PET-MAD-S 1.6 (machine-learned potential) run on Hf2TiN3 (space group Immm, no. 71) finished: formation energy from the elements = -1.93 eV per atom
PET-OMat-S (machine-learned potential) run on AlH3 (space group Fd-3m, no. 227) finished: formation energy from the elements = -0.04 eV per atom [lab value: formation enthalpy -8.001 kJ/mol (powder, DSC)]
r2SCAN+D3(BJ) run on MoS3 (space group P4/ncc, no. 130) finished: formation energy from the elements = -0.52 eV per atom [lab value: MoS3 (phase not stated): formation enthalpy -61.2 kcal/mol, or -0.663 eV/atom (298 K)]
PET-OMAD-S (machine-learned potential) run on PdTaNbSe6 (space group Cm, no. 8), nanosheet, 1 layer (remark: doubtful: it includes the strain energy of another functional's geometry) finished: formation energy from the elements = -0.71 eV per atom
PBE run on vacancy-ordered double perovskite K2PtBr6 (space group Fm-3m) finished: formation energy from the elements = -1.09 eV per atom [lab value: formation enthalpy -1.1761 eV/atom (298 K)]
PET-OMat-S (machine-learned potential) run on Bi3SbS2Te4 (space group Cm, no. 8) (remark: doubtful: it relaxed to a cell whose proportions differ from the given one's by over 8%) finished: formation energy from the elements = -0.23 eV per atom
PW91 run on Cr2PAs (space group Pmn21) (remark: doubtful: it includes the strain energy of another functional's geometry) finished: formation energy from the elements = -0.32 eV per atom
PW91 run on SiSn (space group Cm) finished: formation energy from the elements = 0.15 eV per atom
LDA run on TiS2 (space group P-3m1), sheet, 1 layer finished: formation energy from the elements = -1.48 eV per atom
PET-OMAD-S (machine-learned potential) run on Mg2AsI (space group R3m, no. 160) finished: formation energy from the elements = -0.63 eV per atom
RPBE run on rhombohedral alite (Ca3SiO5) (remark: doubtful: it includes the strain energy of another functional's geometry) finished: formation energy from the elements = -2.88 eV per atom [lab value: formation enthalpy -2929 kJ/mol (hatrurite, 298 K)]
r²SCAN run on In2Ga6P6SbAs (space group P1, no. 1) finished: formation energy from the elements = -0.41 eV per atom
PET-MAD-S 1.6 (machine-learned potential) run on InGaAl2P4 (space group Cm) finished: formation energy from the elements = -0.58 eV per atom
LDA run on NbWS2Se2 (space group P-6m2, no. 187) (remark: doubtful: it includes the strain energy of another functional's geometry) finished: formation energy from the elements = -0.92 eV per atom
PBEsol run on zincblende AlP finished: formation energy from the elements = -0.58 eV per atom [lab value: formation enthalpy -166.5 kJ/mol (single crystal, 298 K)]
PET-OMAD-S+D3(BJ) (machine-learned potential) run on Sb4Se3Te3 (space group C2/m, no. 12) finished: formation energy from the elements = -0.18 eV per atom